When trigonal CsV₂SbO₈ (space group P3̄) is calculated with r2SCAN, the r²SCAN bandgap excluding SOC is 3.30 eV. When CsNa2BO3 (space group Pmmn) is calculated with r2SCAN, the r²SCAN bandgap excluding SOC is 4.26 eV. We ran r2SCAN on monoclinic C₁₃H₁₄N₂O₂S (space group P2₁) and found that its r²SCAN bandgap excluding SOC is 3.41 eV. We ran r2SCAN on trigonal CsAu₃Te₂ (space group P3̄m1) and found that its r²SCAN bandgap excluding SOC is 2.08 eV. We ran r2SCAN on triclinic Mg₂Zr₅O₁₂ (space group P1̄) and found that its r²SCAN bandgap excluding SOC is 4.57 eV. When trigonal PbB₂O₃F₂ (space group P31m) is calculated with r2SCAN, the r²SCAN bandgap excluding SOC is 5.87 eV. We ran r2SCAN on monoclinic C₁₄H₁₄O₂S (space group Pc) and found that its r²SCAN bandgap excluding SOC is 4.03 eV. When monoclinic C₂H₅Cl (space group P2₁/c) is calculated with r2SCAN, the r²SCAN bandgap excluding SOC is 6.05 eV. When triclinic C₄H₈Br₂CdO₄Pb₂ (space group P1̄) is calculated with r2SCAN, the r²SCAN bandgap excluding SOC is 3.62 eV. We ran r2SCAN on triclinic C₁₃H₁₉Cl₂NO (space group P1̄) and found that its r²SCAN bandgap excluding SOC is 2.97 eV. When triclinic Tl₂ZnSnCl₆ (space group P1) is calculated with r2SCAN, the r²SCAN bandgap excluding SOC is 3.37 eV. When triclinic C₁₅H₁₁ClN₄ (space group P1̄) is calculated with r2SCAN, the r²SCAN bandgap excluding SOC is 2.16 eV. We ran r2SCAN on rhombohedral silver aluminum sulfide (space group R3̄m) and found that its r²SCAN bandgap excluding SOC is 2.16 eV. When AgAlS2 (I-42d) is measured, the band gap is 3.13 eV (single crystal, room-temperature gap). We ran r2SCAN on barytocalcite barium calcium carbonate and found that its r²SCAN bandgap excluding SOC is 5.40 eV. When monoclinic Li₂TiOS₂ (space group P2₁/c) is calculated with r2SCAN, the r²SCAN bandgap excluding SOC is 2.57 eV. When hexagonal FrSnAs (space group P6₃mc) is calculated with r2SCAN, the r²SCAN bandgap excluding SOC is 0.44 eV. When Ag2Zn(SCN)4 (space group C2/c) is calculated with r2SCAN, the r²SCAN bandgap excluding SOC is 3.45 eV. We ran r2SCAN on C16H16BrNO5 (space group P21) and found that its r²SCAN bandgap excluding SOC is 3.30 eV. When LaAg3F6 (space group P21/c) is calculated with r2SCAN, the r²SCAN bandgap excluding SOC is 1.85 eV. When double perovskite Ba₂CdWO₆ is calculated with r2SCAN, the r²SCAN bandgap excluding SOC is 3.52 eV. We ran r2SCAN on monoclinic K₃TiS₃ (space group C2/m) and found that its r²SCAN bandgap excluding SOC is 0.75 eV. We ran r2SCAN on Na2SrV2O7 (space group R32) and found that its r²SCAN bandgap excluding SOC is 3.97 eV. When orthorhombic ordered Cs₀.₇₅K₀.₂₅Au (space group Pmmm) is calculated with r2SCAN, the r²SCAN bandgap excluding SOC is 0.79 eV. When monoclinic Tl₃Y₂BiSe₆ (space group C2/m) is calculated with r2SCAN, the r²SCAN bandgap excluding SOC is 0.96 eV. When Ra2SbI (space group R-3m) is calculated with r2SCAN, the r²SCAN bandgap excluding SOC is 1.36 eV. When tetragonal AuIn₅Te₈ (space group P4̄2m) is calculated with r2SCAN, the r²SCAN bandgap excluding SOC is 0.62 eV. Experimentally, AuIn5Te8 (alloy, P-42c) has a band gap of 0.77 eV (UV-vis absorption). We ran r2SCAN on triclinic Cs₂U₂W₂O₁₃ (space group P1̄) and found that its r²SCAN bandgap excluding SOC is 2.48 eV. We ran r2SCAN on cubic Cs₂NaAsCl₆ (space group Fm3̄m) and found that its r²SCAN bandgap excluding SOC is 3.35 eV. When monoclinic Tl₂Ca₂USe₆ (space group C2/m) is calculated with r2SCAN, the r²SCAN bandgap excluding SOC is 0.91 eV. When triclinic C₉H₉N₃O₆ (space group P1̄) is calculated with r2SCAN, the r²SCAN bandgap excluding SOC is 2.58 eV. We ran r2SCAN on monoclinic NaYMgWO₆ (space group P2₁) and found that its r²SCAN bandgap excluding SOC is 4.00 eV. We ran r2SCAN on monoclinic Sr₂BN₂I (space group P2₁/m) and found that its r²SCAN bandgap excluding SOC is 3.03 eV.